[DFT (PBEsol)] Pt7Ni5 (Pmm2): volume = 13.3 Å3/atom
[DFT (r2SCAN)] La4Ni6Rh2SiGe7 (I-42m): volume = 17.3 Å3/atom
[hybrid DFT (HSE06)] Cd3Be2Se4Te (R3m): volume = 25.2 Å3/atom
[PBE0] YTiTaO6 (P-31c): volume = 12.4 Å3/atom
[LDA+SOC] WAl5 (R32), biaxially strained by -1% in the (10-10) plane: volume = 14.6 Å3/atom
[PET-MAD-S 1.6 (machine-learned potential)] Hg2Zn4SSe5 (Cm): volume = 24.3 Å3/atom
[r2SCAN+D3(BJ)] LaFCl2 (R3m), +1.5% uniaxial deformation along [1-100]: volume = 23.9 Å3/atom
[PET-OMat-S (machine-learned potential)] CsNaInBi (R3m): volume = 44.0 Å3/atom
[DFT (r2SCAN)] La2VNiO6 (R-3) (remark: not the ground state): volume = 11.8 Å3/atom
[DFT (LDA)] Mo2AuSe4 (Fd-3m) (remark: not the ground state; doubtful): volume = 20.8 Å3/atom
[PET-OMat-S (machine-learned potential)] Ti3Pt4 (I4/mmm): volume = 16.1 Å3/atom
[r2SCAN+D3(BJ)] InBrI2 (P-1), at 4 GPa: volume = 32.1 Å3/atom
[DFT (PBEsol)] InNbO4 (P2/c): volume = 12.0 Å3/atom; vs experiment: volume 11.96 Å³/atom (diffraction)
[r2SCAN+D3(BJ)] Sn3Pt2Te10 (P-3m1): volume = 29.0 Å3/atom
[PET-OMAD-S (machine-learned potential)] Ga2Al6P6BiSb (Cm), P = 0.5 GPa: volume = 22.3 Å3/atom
[DFT (PBEsol)] CoCu (P-3m1), P = 10 GPa: volume = 10.4 Å3/atom
[BEEF-vdW] silver(I) oxide (Pnma): volume = 15.5 Å3/atom; vs experiment: Ag2O (Pn-3m): volume 17.50 Å³/atom (diffraction)
[LDA+U] BaSr2Ti3O9 (P4/mmm), +1% biaxial strain in the (100) plane: volume = 12.1 Å3/atom
[rev-vdW-DF2] SnPt2S2Se4 (P3m1), -1.2% uniaxial deformation along [1-100]: volume = 21.5 Å3/atom
[DFT (r2SCAN)] Mo3RhPt2 (P3m1): volume = 15.3 Å3/atom
[TM] Pt7Pd (Fm-3m), biaxially strained by +0.75% in the (001) plane: volume = 15.0 Å3/atom
[PET-OMAD-S (machine-learned potential)] Zr2VSi2 (P4/mbm): volume = 16.5 Å3/atom
[hybrid DFT (HSE06)] KRuO3 (Pm-3m): volume = 11.4 Å3/atom
[DFT (PBEsol)] K3Rb3H4F2 (C2): volume = 22.6 Å3/atom
[HISS] Pb2SnS3 (Immm), relaxed from Immm: volume = 25.9 Å3/atom
[PET-OMat-S (machine-learned potential)] Mn8Sn (I4/mmm), +1% uniaxial deformation along [001]: volume = 11.9 Å3/atom
[hybrid DFT (HSE06)] CdNi2 (Pnma) (remark: doubtful: the cell isn't fully relaxed): volume = 14.4 Å3/atom
[DFT (LDA)] dihafnium silicide (P-62m): volume = 18.1 Å3/atom
[SevenNet-0 (machine-learned potential)] MgTa2S4 (Imm2), P = 16 GPa: volume = 16.4 Å3/atom
[DFT (r2SCAN)] Mg2In3MnS8 (R-3m): volume = 21.7 Å3/atom
[DFT (r2SCAN)] cubic SrVO3 (Pm-3m): volume = 11.3 Å3/atom; vs experiment: volume 11.33 Å³/atom (diffraction)
[DFT (PBEsol)] WMo3N4 (C2/m): volume = 9.8 Å3/atom